DFT results

At the r2SCAN+rVV10 level, the (100) surface of AcAgBi2 (space group P4/nmm) shows a vacuum work function of 3.67 eV.
At the r2SCAN level, triclinic sodium iron aluminum oxide Na₄Fe₃AlO₈ (space group #1) shows a magnetic moment of 0.00 μB/atom.
According to HSE06, KInTe2 (space group I4/mcm) has a computed direct gap E_g^dir of 1.99 eV and a computed E_g (with SOC) of 1.57 eV.
According to HSE06, orthorhombic yttrium cobalt oxide Y₃CoO₆ (space group #36) (remark: the magnetic order is undecided) has a magnetic moment of 0.40 μB/atom.
According to r2SCAN, the (0001) facet of rhombohedral intermetallic Nd₂Th₃ (space group #166) has a surface energy γ of 0.77 J/m2.
According to PBEsol+DMFT at 600 K with a fixed double counting, Mn5GeB2 (space group I4/mcm) has a spectral weight on magnetic ions normalised to the total at the poorer edge of the DMFT energy gap, assigned 0 if there is no gap or a broad band sets it of 0.00 % and a DMFT lasting moment m averaged over the Mn sites of 1.65 μ_B.
According to r2SCAN, orthorhombic potassium sodium aluminum phosphide K₂NaAlP₂ (space group #72) has a shear elastic modulus of 18 GPa and a tensile modulus of 45 GPa.
According to r2SCAN, triclinic lanthanum bismuth nickel oxide LaBi₃Ni₄O₁₂ (space group #1) has a cell volume per atom of 11.3 Å3/atom.
At the r2SCAN level, tetragonal intermetallic Ta₃W₂ (space group #139) shows a K_0 of 242 GPa. Experiment gives Ta0.6W0.4 (alloy, Im-3m) a bulk modulus of 237.9 GPa (298 K, ultrasonic pulse superposition).
At the r2SCAN level, the (202̄1) facet of hexagonal intermetallic Sc₃Ir₂In₃ (space group #189) shows a surface energy γ of 1.31 J/m2.
According to r2SCAN+rVV10, trigonal Bi1 Si1 Te3 (space group #162) has a K_0 of 23 GPa.
According to OFR2, A15 Ti₃Pd has a magnetic moment of 0.00 μB/atom.
At the r2SCAN level, Hg2SnSe4 (space group I-4) shows a magnetic moment of 0.00 μB/atom.
According to r2SCAN, the (120) facet of orthorhombic Al1 C1 N1 Si1 (space group #31) has a surface energy γ of 2.59 J/m2.
According to r2SCAN, the (001) facet of tetragonal calcium bismuth oxide Ca₄Bi₂O (space group #139) has a VBM depth below vacuum of 3.72 eV.
According to r2SCAN, the (303̄2) facet of hexagonal intermetallic Mg₂In (space group #189) has a surface energy γ of 0.64 J/m2.
At the r2SCAN level, Sr2AlO3F (space group P4/nmm) shows a mass per unit volume of 4.88 g/cm^3, a ΔE vs. competing phases of 17 meV per atom and an E_coh of 5.80 eV/atom.
According to r2SCAN, the (110) facet of triclinic Ba1 Ga1 N7 O2 Si5 (space group #1) (remark: may be polar) has a surface energy γ of 2.04 J/m2.
According to r2SCAN+rVV10, monoclinic K2 S4 Te1 (space group #12) has a mass per unit volume of 3.00 g/cm^3, a ΔE vs. competing phases of 12 meV per atom and an E_coh of 3.13 eV/atom.
At the r2SCAN+rVV10 level, monoclinic Al1 As1 Ga2 Te3 (space group #8) shows a magnetic moment of 0.00 μB/atom.
At the an independent-particle absorption spectrum (r2SCAN+rVV10, shifted to HSE06's gap) level, tetragonal Ga2 Se1 Si1 (space group #122) (gap: HSE06, wavelength: 2000, thickness: 500) shows a computed absorption onset offset E_onset − E_g of 0.20 eV, a real refractive index (2000 nm) of 3.26 and a birefringence at 2000 nm of 0.058.
At the HSE06 level, Cd2Si2Sb3P (space group C2) shows a magnetic moment of 0.00 μB/atom.
At the r2SCAN level, Sc2TeSe (space group R3m) shows a cell volume per atom of 22.7 Å3/atom.
At the r2SCAN level, the (310) facet of monoclinic intermetallic V₈MoTc₂ (space group #12) shows a surface energy γ of 3.11 J/m2.